Computed values

According to AM05, orthorhombic Mn1 P2 V1 (Pmn21) (-3% uniaxial strain along [100], other dimensions held) has an electronic density of states near the Fermi level (within about 0.2 eV) of 0.776 states/eV per atom, an elastic strain energy of 9.617 meV per atom and a uniaxial stress (+ tensile, − compressive) of -8.799 GPa.

At the LDA level, Mn3Ni2AgP3 (Amm2) shows an electronic density of states near the Fermi level (within about 0.2 eV) of 0.633 states/eV per atom, a near-EF spin polarization of -38.41 % and a highest spin moment of any atom of 2.087 Bohr magnetons.

At the PBEsol level, Cd2Bi (Fmmm) shows an electronic density of states near the Fermi level (within about 0.2 eV) of 0.456 states/eV per atom and a mean carrier speed at the Fermi energy of 9.577 10⁵ m/s.

At the PBE level, Mn6ZnGeC2 (P4/mmm) (+0.5% uniaxial strain along [001]) shows an electronic density of states near the Fermi level (within about 0.2 eV) of 0.726 states/eV per atom, a near-EF spin polarization of -38.14 % and a highest spin moment of any atom of 1.544 Bohr magnetons.

According to PBE+D3(BJ), monoclinic As2 Br3 P5 (Cm) (remark: doubtful) has an electronic density of states near the Fermi level (within about 0.2 eV) of 0.278 states/eV per atom.

At the PBEsol level, hexagonal tungsten carbide (P63mc) shows an electronic density of states near the Fermi level (within about 0.2 eV) of 0.237 states/eV per atom.

At the r2SCAN level, hexagonal Cd2 Sn1 (P63/mmc) (at 6 GPa) shows an electronic density of states near the Fermi level (within about 0.2 eV) of 0.410 states/eV per atom.

According to LDA, hexagonal gallium phosphide (P63/mmc) has an electronic density of states near the Fermi level (within about 0.2 eV) of 0.395 states/eV per atom.

At the WC level, rhombohedral Cl3 Na2 (R-3c) shows an electronic density of states near the Fermi level (within about 0.2 eV) of 0.762 states/eV per atom.

At the PBEsol level, L12 HfRh3 (at 10 GPa) shows an electronic density of states near the Fermi level (within about 0.2 eV) of 0.804 states/eV per atom, a mean carrier speed at the Fermi energy of 4.626 10⁵ m/s and a Tm of 2730 K. In experiments on HfRh3 (Pm-3m) at ambient pressure, the melting point is 2278 K (quoted from Okamoto's review of the experimental Hf-Rh phase diagram).

At the PBE level, Al (Fm-3m) (+2% uniaxial strain along [111]) shows an electronic density of states near the Fermi level (within about 0.2 eV) of 0.399 states/eV per atom, a mean carrier speed at the Fermi energy of 15.19 10⁵ m/s, an elastic strain energy of 1.247 meV per atom and a uniaxial stress (+ tensile, − compressive) of 2.007 GPa.

According to PBE, cubic Al2 Li1 Rh1 (Fm-3m) (+1% biaxial strain in the (001) plane) has an electronic density of states near the Fermi level (within about 0.2 eV) of 0.368 states/eV per atom and a mean carrier speed at the Fermi energy of 8.109 10⁵ m/s.

At the PBEsol level, hexagonal In1 Si1 Zr2 (P63/mmc) shows an electronic density of states near the Fermi level (within about 0.2 eV) of 0.607 states/eV per atom.

At the PBEsol level, hexagonal Mo1 N2 W1 (P63/mmc) shows an electronic density of states near the Fermi level (within about 0.2 eV) of 0.344 states/eV per atom.

At the rSCAN level, orthorhombic Hf1 Mg1 Zr2 (Pmm2) (at 8 GPa) shows an electronic density of states near the Fermi level (within about 0.2 eV) of 0.955 states/eV per atom.

According to PBEsol, tetragonal O4 Ta1 Ti1 (P-4m2) (at 16 GPa) has an electronic density of states near the Fermi level (within about 0.2 eV) of 0.720 states/eV per atom, a near-EF spin polarization of 79.28 % and a highest spin moment of any atom of 0.645 Bohr magnetons.

According to BLYP+SOC, hexagonal aluminum antimonide (P63/mmc) (at 0.5 GPa) has an electronic density of states near the Fermi level (within about 0.2 eV) of 0.391 states/eV per atom and a mean carrier speed at the Fermi energy of 7.644 10⁵ m/s.

According to LAK, trigonal Mo1 Se2 Ta1 Te2 (P3m1) has an electronic density of states near the Fermi level (within about 0.2 eV) of 0.464 states/eV per atom.

According to PBE, Pd3Au3Sb2 (R-3m) has an electronic density of states near the Fermi level (within about 0.2 eV) of 0.356 states/eV per atom.

At the LDA level, hexagonal Nb1 S1 Se1 (P-6m2) (+1% uniaxial strain along [1-100]) (remark: doubtful: the differences between the cells may be largely numerical noise or rounding) shows an electronic density of states near the Fermi level (within about 0.2 eV) of 0.887 states/eV per atom.

At the PBE+D3(BJ) level, NbSbBr (P3m1) shows an electronic density of states near the Fermi level (within about 0.2 eV) of 0.656 states/eV per atom and a mean carrier speed at the Fermi energy of 3.678 10⁵ m/s.

At the LAK level, A15 Ti3Hg shows an electronic density of states near the Fermi level (within about 0.2 eV) of 0.688 states/eV per atom.

At the PBE level, PdNiTe4 (P2/m) (+0.75% shear strain between [010] and [100]) shows an electronic density of states near the Fermi level (within about 0.2 eV) of 0.487 states/eV per atom.

At the rev-vdW-DF2 level, trigonal Cu1 Ge1 Sb2 Te5 (P3m1) (-0.5% uniaxial strain along [1-100]) shows an electronic density of states near the Fermi level (within about 0.2 eV) of 0.463 states/eV per atom, an elastic strain energy of 0.021 meV per atom and a uniaxial stress (+ tensile, − compressive) of -0.145 GPa.